Computed values

Pb2MgSe3 in P-3m1
functional: PET-MAD-S 1.6 (machine-learned potential)
E_f: -0.91 eV per atom

WPdGe in P-62m
functional: BLYP
remark: doubtful: it includes the strain energy of another functional's geometry
E_f: 0.34 eV per atom

SiC in P-6m2
functional: PBE
E_f: 1.03 eV per atom
measured: SiC (β, cubic, F-43m): formation enthalpy -65.3 kJ/mol (298 K)

MnSb in P63/mmc, initial structure: wurtzite
functional: SevenNet-l3i5 (machine-learned potential)
E_f: 0.24 eV per atom
measured: formation enthalpy -50 kJ/mol (298 K, thermochemical tables)